Calculated properties

| Formula | Symmetry | System | Theory | Remark | Result | measured |
|---|---|---|---|---|---|---|
| Sn$_{2}$Ge$_{5}$Si$_{5}$ | P3m1 | - | GFN1-xTB (tight binding) | - | bulk modulus 70 GPa | - |
| cesium chromium tantalum oxide (CsCrTa$_{2}$O$_{7}$) | Pmc2$_{1}$ | - | DFT-r2SCAN | - | magnetic moment per atom 0.3 Bohr magnetons per atom | - |
| zinc oxide (ZnO) | P6$_{3}$mc | - | HSE06@PBE | - | theoretical minimum direct band gap 2.470 eV | ZnO (wurtzite, P63mc): band gap = 3.2 eV |
| Mg2Cd2ZnHgTe6 | C2 | -0.5% biaxial strain in the (100) plane | CHGNet 0.3.0 (machine-learned potential) | - | volume per atom 34 Å^3/atom | - |
| orthorhombic RuB$_{2}$ | - | -0.8% uniaxial deformation along [100] | DFT-PBEsol | - | density of states within about 0.2 eV of the Fermi energy 0.203 states/eV per atom; strain energy 0.662 meV per atom; uniaxial tensile stress (negative in compression) -3.205 GPa | - |
| In$_{3}$Al$_{3}$PAs$_{5}$ | Cm | -1.5% uniaxial deformation along [001] | DFT-PBEsol | - | electron effective mass 0.06 m_0 | - |
| TiSSe | P$\bar{6}$m2 | in the MoSSe lattice | r2SCAN+rVV10 | - | density of states within about 0.2 eV of the Fermi energy 0.298 states/eV per atom | - |
| intermetallic NiCu$_{2}$ | Fm$\bar{3}$m | - | DFT-r2SCAN | - | volume per atom 13 Å^3/atom | - |
| niobium tungsten molybdenum selenide (NbWMo$_{2}$Se$_{8}$) | Imm2 | (010) biaxial strain, ε = -1.5% | PBE+D3(BJ) | - | unit-cell edge length a 3.268 Å; unit cell dimension b 25.38 Å; cell parameter along the c axis 5.659 Å; mass density 7.785 g cm⁻³; avg. NN distance r$_{NN}$ 2.530 Å; min. Se–1NN distance 2.525 Å | - |
| molybdenum nitride (Mo$_{8}$N$_{5}$) | P$\bar{4}$m2 | - | AM05 | - | density of states within about 0.4 eV of the Fermi energy 0.608 states/eV per atom | - |
| scandium aluminum nitride (ScAlN$_{2}$) | R$\bar{3}$m | +2% uniaxial deformation along [11$\bar{2}$0] | rSCAN | doubtful | electron effective mass 0.39 m_0 | - |
| monoclinic InGaAl2O6 | Cm | +4.5% (010) biaxial strain | DFT-PBEsol | - | unit-cell edge length a 12.88 Å; unit cell dimension b 3.001 Å; cell parameter along the c axis 6.156 Å; mass density 4.800 g cm⁻³; avg. NN distance r$_{NN}$ 1.883 Å; min. O–1NN distance 1.799 Å | - |
| Mg$_{2}$STe | R3m | - | r2SCAN+rVV10 | - | theoretical E$_{g}$ 2.0 eV | - |
| tungsten molybdenum selenide (WMoSe$_{4}$) | - | sheet, +2% in-plane biaxial strain | MACE-MPA-0 (machine-learned potential) | - | lowest zone-centre optic mode frequency (negative when imaginary) 95.93 cm^-1 | - |
| Pb2SeTe | P-4m2 | - | HSEsol | - | theoretical E$_{g}$ 0.6 eV | PbSe0.5Te0.5 (alloy, Fm-3m): band gap = 0.3 eV (300 K, optical gap) |
| As2Te3 | C2/m | - | r2SCAN+rVV10 | doubtful | electron effective mass 0.15 m_0 | electron mass = 0.36 m_e (300 K) |